{"compound": "potassium antimonide KSb", "space_group": "P212121", "system": "temperature: 300", "method": "Boltzmann equation in PET-MAD, on a structure that the potential relaxed and DFT didn't", "κC/(κP + κC) at 300 K (phonon BTE, ML potential) [%]": 24, "four-phonon scattering rate normalized to the total rate for heat-carrying phonons at 300 K (BTE with MLP force constants) [%]": 11, "phonon mean free path at 50% cumulative lattice thermal conductivity at 300 K (BTE, machine-learning potential) [nm]": 9.2}
{"compound": "sodium lithium zinc sulfide NaLiZnS2", "space_group": "P3m1", "method": "HSE06", "calculated Eg^dir [eV]": 3.07, "experiment": "NaLiZnS2 (alloy, P-3m1): band gap = 3.41 eV (UV-Vis transmission)"}
{"compound": "NbSeF3", "space_group": "R3m", "method": "r2SCAN+D4", "net magnetization [μ_B/atom]": 0.00}
{"compound": "CsAuBrCl2", "space_group": "I4/mcm", "method": "r2SCAN+rVV10", "calculated VBM–CBM gap [eV]": 0.00}
{"compound": "LaAcF6", "space_group": "P-6m2", "method": "DD-r2SCANH with spin-orbit coupling", "DD-r2SCANH minimum direct gap minus fundamental gap [eV]": 0.00}
{"compound": "scandium titanium molybdenum carbide ScTiMo2C4", "space_group": "Pnnm", "method": "r2SCAN", "density ρ [g/cm^3]": 6.55, "E_hull (compound itself excluded from the hull) [meV per atom]": 6, "cohesion energy [eV/atom]": 6.84, "total density of states (TDOS) at EF [per eV per atom]": 0.50}
{"compound": "hafnium iron telluride Hf2FeTe", "space_group": "P63/mmc", "method": "r2SCAN", "remark": "the magnetic order is undecided", "highest magnetic moment on any atom [μB]": 1.90, "spontaneous magnetization [T]": 0.00, "absolute spin polarisation at the Fermi level [%]": 0.0, "energy of the lowest non-ferromagnetic order relative to the ferromagnetic state [meV per magnetic atom]": -1.6}
{"compound": "Ru7GaSi5P", "space_group": "P212121", "method": "r2SCAN", "net magnetization [μ_B/atom]": 0.00}
{"compound": "magnesium zinc carbide MgZnC", "space_group": "F-43m", "method": "r2SCAN", "electron effective mass m* [m_0]": 0.11}
{"compound": "Tl5(HPO3)(PO4)", "space_group": "P1", "method": "r2SCAN+rVV10", "formation energy [eV/atom]": -1.53}
{"compound": "LaRu2As2", "space_group": "I4/mmm", "method": "r2SCAN", "density ρ [g/cm^3]": 8.55, "E_hull (compound itself excluded from the hull) [meV per atom]": 8, "cohesion energy [eV/atom]": 5.32, "total density of states (TDOS) at EF [per eV per atom]": 0.47}
{"compound": "CsAsO3", "space_group": "Cmc21", "method": "r2SCAN", "remark": "without LO-TO splitting", "highest phonon wavenumber at q = 0 (without LO–TO splitting) [cm-1]": 940}
{"compound": "VO(OH)", "space_group": "Pc", "method": "r2SCAN+D4", "density ρ [g/cm^3]": 4.25, "E_hull (compound itself excluded from the hull) [meV per atom]": 17, "experiment": "VO(OH) (montroseite, Pnma): density = 4 g/cm³"}
{"compound": "GaZr2(PO4)3", "space_group": "R-3c", "method": "r2SCAN", "net magnetization [μ_B/atom]": 0.00}
{"compound": "barium chromium selenide BaCrSe2", "space_group": "Cmcm", "method": "r2SCAN", "E_hull (compound itself excluded from the hull) [meV per atom]": 29}
{"compound": "NbIO6", "space_group": "R-3", "method": "r2SCAN", "mean atomic volume [Å³ per atom]": 12.4}
{"compound": "Cs2TeO3", "space_group": "P-3", "method": "r2SCAN+rVV10", "mean refractive index change per unit pressure [10⁻³ per GPa]": 23.96, "max. stress optical coefficient (SOC) [per TPa]": 10.32, "highest AO figure of merit for longitudinal acoustic waves [10⁻¹⁵ s³/kg]": 20.4, "maximum n⁷p²/(ρv) for Brillouin scattering [10⁻⁹ m² s/kg]": 181}
{"compound": "kesterite-type Cu2ZnGeS4", "method": "r2SCAN", "formation energy [eV/atom]": -0.57}
{"compound": "CsBi2ClF6", "space_group": "C2/m", "method": "r2SCAN+rVV10", "density ρ [g/cm^3]": 6.58, "cohesion energy [eV/atom]": 3.76}
{"compound": "KLiGa2Sb2", "space_group": "P3m1", "method": "r2SCAN+rVV10", "density ρ [g/cm^3]": 4.47, "E_hull (compound itself excluded from the hull) [meV per atom]": -14, "cohesion energy [eV/atom]": 2.83}
{"compound": "α-spodumene (LiAlSi2O6)", "method": "r2SCAN", "high-frequency dielectric constant ε∞ (r2SCAN)": 2.76}
{"compound": "Ac2CoGaO6", "space_group": "Fm-3m", "method": "r2SCAN+U", "calculated Eg^dir [eV]": 2.12}
{"compound": "NaNbI2Cl6", "space_group": "P-1", "method": "derived from perturbation theory for the dielectric response (r2SCAN)", "difference between the two highest principal refractive indices": 0.460}
{"compound": "InGeO3", "space_group": "P-31m", "method": "r2SCAN", "electron effective mass m* [m_0]": 0.26}